Experiment gives InNb3 (Pm-3n) a volume of 18.64 Å³/atom (diffraction). Within PET-OMAD-S (machine-learned potential), β-W-type InNb3 is found to have an atomic volume of 18 A^3/atom.
Within rSCAN, GaBP2 (P-4m2, No. 115) is found to have an atomic volume of 16 A^3/atom.
Experiment gives SiC (R3m) a volume of 10.35 Å³/atom (diffraction). Within GFN1-xTB (tight binding), SiC (P42/mnm, No. 136) is found to have an atomic volume of 12 A^3/atom.
InAuAgBS4 (I-4, No. 82) was studied in PBEsol, where its atomic volume equals 19 A^3/atom.
Within r2SCAN, SnAuLa (P63mc, No. 186) (biaxially strained by -2% in the (0001) plane) is found to have an atomic volume of 26 A^3/atom.
Within PBEsol, ZrScSiGeAs2 (Pmm2, No. 25) is found to have an atomic volume of 18 A^3/atom.
When Ge2N2O (Cmc21) is measured, the volume is 13.68 Å³/atom (diffraction). Within SevenNet-0 (machine-learned potential), Ge2N2O (Cmc21, No. 36) is found to have an atomic volume of 14 A^3/atom.
Within LAK, InAgMg (F-43m, No. 216) is found to have an atomic volume of 25 A^3/atom.
Within HSE06, Al3Ni4Ge (Im-3m, No. 229) is found to have an atomic volume of 12 A^3/atom.
MgAuIn (F-43m) was studied in MS2, where its atomic volume equals 22 A^3/atom.
Within EAM (force field), MgPtNiAl (F-43m) is found to have an atomic volume of 16 A^3/atom.
Experiment gives Pt2Ta (Cmcm) at ambient pressure a volume of 15.90 Å³/atom (diffraction). Pt2Ta (Immm, No. 71) (12 GPa) was studied in MACE-MPA-0 (machine-learned potential), where its atomic volume equals 16 A^3/atom.